Q: What does GGA-PBE give for an isolated sheet of Ga$_{3}$TeS$_{2}$ (uniaxial strain ε$_{yy}$ = +1.5%, y in-plane and ⊥ shortest lattice vector)?
A: The energy relative to the unstrained cell is 1.344 meV/atom and the uniaxial stress, positive in tension is 0.977 N/m.

Q: What does GGA-PBE give for trigonal Al$_{2}$Ni (P$\bar{3}$m1)?
A: The density of states within about 0.2 eV of the Fermi level is 0.420 states/eV per atom.

Task: estimate the r²SCAN result for orthorhombic HfGeSi (Fdd2) (under 1.5 GPa).
Answer: density of states within about 0.2 eV of the Fermi level 0.289 states/eV per atom

Task: estimate the GGA-PBE result for tetragonal La$_{2}$CoCuSb$_{4}$ (P$\bar{4}$m2).
Answer: magnetic moment 0.1 μB per atom

Q: What does GGA-PBE give for PtPdSi2 (Pmc21) (+1.5% shear strain between [010] and [100])?
A: The mean distance to the nearest neighbour is 2.446 Å, the shortest distance from Si to its first shell of neighbours is 2.428 Å and the longest distance from Si to its first shell of neighbours is 2.874 Å.

Q: What does RPBE+D3 give for epsilon-InSe (P-6m2) (-0.8% biaxial strain in the (0001) plane)?
A: The energy relative to the unstrained cell is 0.922 meV/atom and the mean in-plane stress, positive in tension is -0.586 GPa.

Q: What does GGA-PBEsol give for corundum-type Ti$_{2}$O$_{3}$ (R$\bar{3}$c)?
A: The density is 4.683 g/cm³, the mean distance to the nearest neighbour is 2.000 Å, the lattice constant a is 5.043 Å, the lattice constant c is 13.88 Å and the mean distance from the Ti site to its 6 nearest neighbours is 2.028 Å.
Experimentally, Ti2O3 (R-3c) has a density of 4.6 g/cm³ (trigonal) and a = 5.15, c = 13.61 Å (α-Al2O3 type).

Task: estimate the PET-OMat-S (machine-learned potential) result for monoclinic BiAsSe$_{4}$ (Cm).
Answer: shear modulus (Hill average) 10.49 GPa, Young's modulus (Hill average) 28.05 GPa, Poisson's ratio (Hill average) 0.337, longitudinal speed of sound in a polycrystal 2.657 km/s, transverse speed of sound in a polycrystal 1.318 km/s and elastic Debye temperature 145.9 K

Q: What does BLYP give for trigonal ordered Ga$_{0.5}$Al$_{0.5}$N (P3m1) (biaxially strained by +0.5% in the (0001) plane)?
A: The energy relative to the unstrained cell is 0.692 meV/atom and the mean in-plane stress, positive in tension is 2.047 GPa.

Q: What does HSE give for zinc blende GaN?
A: The computed band gap is 2.8 eV.
When it is measured, the band gap is 3.24 eV (zincblende, 300 K, direct).

Task: estimate the GGA-PBE result for CdSnSiGeO7 (P1).
Answer: volume 13 Å³ per atom

Q: What does GGA-PBEsol give for tetragonal WGeSi (I4mm) (biaxially strained by +1.5% in the (001) plane)?
A: The volume is 14 Å³ per atom.

Q: What does r²SCAN give for orthorhombic ordered Sn$_{0.25}$Ge$_{0.5}$Si$_{0.25}$O$_{2}$ (Imm2)?
A: The lattice constant a is 6.238 Å, the lattice constant b is 6.355 Å, the lattice constant c is 5.835 Å, the density is 6.030 g/cm³ and the mean distance to the nearest neighbour is 1.844 Å.

Q: What does PBE+D3(BJ) give for ordered RuCl0.5Br2.5 (No. 38)?
A: The volume is 25 Å³ per atom.

Q: What does vdW-DF-C09 give for cubic Cd$_{3}$AsSb (Pm$\bar{3}$m)?
A: The volume is 27 Å³ per atom.

Task: estimate the GGA-PBEsol result for CsCl-type MnPd (remark: not the ground state).
Answer: volume 14 Å³ per atom
Measurements on it find a volume of 15.63 Å³/atom (diffraction).